the study of adsorption in BEEF-vdW (on RPBE's structures) gives PtSc₂Si₃ (1 1 1) (space group #69) a BEEF-vdW error estimate for E_ads(H) of 0.07 eV, a σ(E_ads) of CH₃ from the BEEF-vdW ensemble of 0.16 eV and a BEEF-vdW ensemble uncertainty in the adsorption energy difference between H and CH₃ of 0.12 eV.

HSE06 gives Al₂Ca₃Na₂F₁₄ (space group #199) a calculated energy band gap of 9.69 eV.

the study of adsorption in HSE06+D4 (starting from r²SCAN's structures) gives the (20-1) surface of AgAuSe (space group C2/m) an energy of adsorption of oxygen from D4-corrected HSE06 of 2.59 eV, an energy of adsorption of sulfur from D4-corrected HSE06 of 0.81 eV and an E_ads(O) − E_ads(S) (HSE06+D4) of 1.78 eV.

r²SCAN predicts that Sn₇Be₈TaAs₁₆ (1 0 2) (space group #82) has a surface energy per unit area of 0.80 J/m2.

r²SCAN+rVV10 gives In₇PdSe₂₀ (space group #1) a bulk modulus K of 17 GPa.

LDA predicts that Ti2ZnN (space group P63/mmc) has an E_f of -1.25 eV/atom.

r²SCAN predicts that Dy4SeS3 (space group P63/mmc) has an area fraction of {0001} facets in the Wulff shape of 4.9 %.

LDA predicts that D8m pentatungsten trisilicide (2 1 1) has a surface energy per unit area of 2.71 J/m2.

r²SCAN gives GaInMgS₄ (space group #82) a V/N of 23.6 Å3/atom.

r²SCAN gives WZn7Ge8As12P4 (space group P1) a bulk modulus K of 73 GPa.

r²SCAN predicts that PtSi₃P₂ (space group #1) has a V/N of 17.2 Å3/atom.

r²SCAN predicts that NiTaP (space group #62) has a V/N of 12.7 Å3/atom.

r²SCAN predicts that Li4As2O7 (space group P-1) has a density of 3.19 g cm⁻³, an energy relative to the most stable decomposition products of 8 meV/atom and an atomization energy per atom of 4.39 eV/atom.

DFT (r²SCAN) predicts that ilmenite-type MnNiO₃ (start: r²SCAN) has a r2SCAN mean-field band gap underlying one-shot GW of 1.73 eV.

Measurements on RbZn2BO3Cl2 (R32) find an optical gap of 6.25 eV (UV absorption edge). HSE06 gives RbZn₂BO₃Cl₂ (space group #155) a calculated energy band gap of 5.54 eV.

r²SCAN gives the (30-1) surface of Ti2FeRu4RhB2 (space group P2/m) a surface energy per unit area of 2.70 J/m2.